PBE0 predicts that pyrochlore Y2Ti2O7 (Fd-3m) (remark: without LO-TO splitting) has a highest phonon wavenumber at q = 0 (without LO–TO splitting) of 803 cm-1. In experiments on Mn3Ta2O8 (I41/a), the volume is 11.81 Å³/atom (100 K, diffraction). optB86b-vdW gives Mn3Ta2O8 (I4_1/a, tetragonal) an average volume per atom of 11.9 Å3/atom. In the lab, Na2S (Fm-3m) shows a C44 of 21.3 GPa (antifluorite). DFT-LDA gives cubic sodium sulfide an elastic stiffness constant C33 of 61.0 GPa, an elastic stiffness constant C44 of 19.9 GPa and an elastic stiffness constant C66 of 19.9 GPa. Experiment gives NiP2 (C2/c) a band gap of 0.5 eV (monoclinic, polycrystal, thermal gap extrapolated to 0 K, resistivity vs temperature). PBE+D3 gives monoclinic NiP2 (C2/c) (remark: D3 may have made this false) a calculated band gap of 0.20 eV.